First-principles data

Within DFT (PBEsol), Ag2ZnTiS3Te in Cm is found to have a volume of 23 Å³ per atom. Within HSE06+D3(BJ), Y₂O₂IBr in C2/m is found to have a theoretical band gap of 3.5 eV. Sr₃Ca₃Pt₃AgAu₂ in C2 was studied in DFT (PBEsol), where its longitudinal speed of sound in a polycrystal equals 3.232 km/s, its transverse speed of sound in a polycrystal equals 1.704 km/s and its elastic Debye temperature equals 193.4 K. Within r2SCAN+D3(BJ), CuBS₂ in I4̄2d is found to have a volume of 14 Å³ per atom. Within DFT (PBEsol), BaLi₄As₂ in R3̄m is found to have an elastic Debye temperature of 342.3 K. GaAl3As2Sb2 in P3m1 (+3.38% shear strain between [0001] and [11-20]) was studied in PET-OMat-S (machine-learned potential), where its lowest optical phonon at the zone centre (negative if imaginary) equals 40.82 cm⁻¹. ZnGe in C2/m was studied in DFT (PBEsol), where its volume equals 19 Å³ per atom. Ga₃AlSb₃As in Cm was studied in HSE06 hybrid DFT, where its volume equals 27 Å³ per atom. Within WC, Ti3AlC in Pm-3m (+2.4% biaxial strain in the (001) plane, other dimensions held) (remark: without LO-TO splitting) is found to have a highest zone-center phonon frequency of 706 cm⁻¹. Within MVS, YAgSeS in Cm is found to have a hole mass (harmonic mean over directions) of 0.485 m_e. Within rVV10+SOC, L10 AuCu in P4/mmm (+2% uniaxial strain along [110]) (remark: without LO-TO splitting) is found to have a highest zone-center phonon frequency of 185 cm⁻¹. AlB2N3 in P3m1 (+2% biaxial strain in the (11-20) plane) was studied in PBE0, where its theoretical smallest direct gap equals 6.178 eV. Ga₃P₂As in P3m1 was studied in PET-OMAD-S (machine-learned potential), where its formation energy equals -0.4 eV per atom. Within MS2, LaCo₂B₂ in I4/mmm (-2% biaxial strain in the (001) plane) is found to have a density of states within about 0.2 eV of the Fermi level of 0.447 states/eV per atom. Within DFT (PBEsol), Sc₂IrCu in Fm3̄m is found to have a volume of 16 Å³ per atom. Experiment gives unstrained CoSi2 (Fm-3m) a volume of 12.87 Å³/atom (diffraction). Within DFT (PBEsol), fluorite-type cobalt disilicide (+2% biaxial strain in the (110) plane) is found to have a volume of 13 Å³ per atom. HfVInN in P-3m1 was studied in MACE-MPA-0 (machine-learned potential), where its formation energy equals -0.8 eV per atom. In the lab, CuI (sphalerite, F-43m) shows a band gap of 2.95 eV (298 K, direct). CuI in C2/m was studied in evGW0@r2SCAN, where its theoretical smallest direct gap equals 2.949 eV. Within r2SCAN+D3(BJ), Sc₅RuAl₄ in P4/mmm is found to have a volume of 18 Å³ per atom. Within r2SCAN meta-GGA, CsAuS₂ in P4/mbm (remark: without LO-TO splitting) is found to have a highest zone-center phonon frequency of 331 cm⁻¹. TiNbMoSi₅ in P4/mmm was studied in PET-OMat-S (machine-learned potential) (remark: doubtful: it relaxed to a cell whose proportions differ from the given one's by over 8%), where its elastic constant C11 equals 119.5 GPa, its elastic constant C12 equals 181.8 GPa, its elastic constant C13 equals 118.3 GPa, its elastic constant C33 equals 186.2 GPa and its elastic constant C44 equals -1.31 GPa. Sn₃GeSe₄ in Pm (-2.25% uniaxial strain along [010], other dimensions held) was studied in rVV10, where its energy relative to the unstrained cell equals 3.156 meV/atom and its uniaxial stress, positive in tension equals -1.641 GPa. Within r2SCAN meta-GGA, CSi₃ in P2/m is found to have a mean distance from C to its 4 nearest neighbours of 1.911 Å. Within SG4, Mg₂Sc₂Au₃Zn in P4̄m2 is found to have a volume of 18 Å³ per atom. LiYAuTl in F4̄3m was studied in MS-B86bl, where its formation energy equals -0.6 eV per atom. Within DFT (PBEsol), Cd₂HgZnSe₄ in Cm (+0.8% biaxial strain in the (001) plane) (remark: without LO-TO splitting) is found to have a highest zone-center phonon frequency of 205 cm⁻¹. Within r2SCAN meta-GGA, Au2Cu2TiS4 in I-42m (on the lattice of Ag2Cu2TiS4) is found to have a mean distance to the nearest neighbour of 2.363 Å and a mean distance from the Au site to its 4 nearest neighbours of 2.571 Å. Experimentally, unstrained ZnSnAs2 (I-42d) has a band gap of 0.7 eV. Within HSE12s, chalcopyrite zinc tin arsenide (-1% biaxial strain in the (001) plane) is found to have a theoretical smallest direct gap of 0.863 eV, an energy relative to the unstrained cell of 1.704 meV/atom and a mean in-plane stress, positive in tension of -1.014 GPa. Within r2SCAN+D3(BJ), Zr₃Se₂Te₄ in P3̄m1 is found to have a bulk modulus of 29 GPa. Within rVV10, C₂H₃AgClN in P2₁/m is found to have a lowest optical phonon at the zone centre (negative if imaginary) of 23.97 cm⁻¹. Within DFT (PBEsol), Ba₄Pb₃O₁₀ in I4/mmm is found to have an elastic constant C33 of 203.7 GPa, an elastic constant C44 of 47.77 GPa, a Poisson's ratio (Hill average) of 0.273, a longitudinal speed of sound in a polycrystal of 4.795 km/s, a transverse speed of sound in a polycrystal of 2.682 km/s and an elastic Debye temperature of 349.8 K. RuPb₂ in I4/mcm (at 6 GPa) was studied in HSE06 hybrid DFT, where its lowest optical phonon at the zone centre (negative if imaginary) equals 69.34 cm⁻¹.